How well do first-principles methods describe Ca10(PO4)6Se (P-3)?

Volume: calculated: r²SCAN 13.01 Å³/atom | lab: 13.04 Å³/atom (diffraction)